Simulation summary

* IrO6Sr4 (R-3c): r2SCAN meta-GGA volume 15 Å³/atom; vs lab value: volume = 14.79 Å³/atom (diffraction)
* CuFeO6Pr2 (P21/c): r2SCAN+U volume 12 Å³/atom
* Ni2In-type GeMg2: r2SCAN meta-GGA volume 19 Å³/atom
* CS3Sc4 (I4/mmm): r2SCAN meta-GGA volume 17 Å³/atom
* Ca3Sn (Pm-3m): r2SCAN meta-GGA volume 31 Å³/atom
* Cs2S3Ti (Cmcm): r2SCAN meta-GGA volume 32 Å³/atom
* NaCl-type AsSc: r2SCAN+rVV10 volume 20 Å³/atom; vs lab value: volume = 20.39 Å³/atom (diffraction)
* MoSi2Th (Cmcm): r2SCAN meta-GGA volume 19 Å³/atom
* K4CdAs2 (R-3m): r2SCAN+rVV10 volume 38 Å³/atom; vs lab value: volume = 38.42 Å³/atom (diffraction)
* Hf6Zn7 (R-3m): r2SCAN meta-GGA volume 17 Å³/atom
* CuO6V2 (P-1): r2SCAN+U volume 12 Å³/atom
* Al2BeN4Si (Pc): r2SCAN+rVV10 volume 9 Å³/atom
* CF4 (C2/c): r2SCAN+rVV10 volume 12 Å³/atom; vs lab value: volume = 13.32 Å³/atom (diffraction)
* Na3Au3As2 (R-3m): r2SCAN+rVV10 volume 22 Å³/atom
* As3Te6Y (P21/m): r2SCAN+rVV10 volume 30 Å³/atom
* Ba6Br2FN3 (C2/m): r2SCAN meta-GGA volume 28 Å³/atom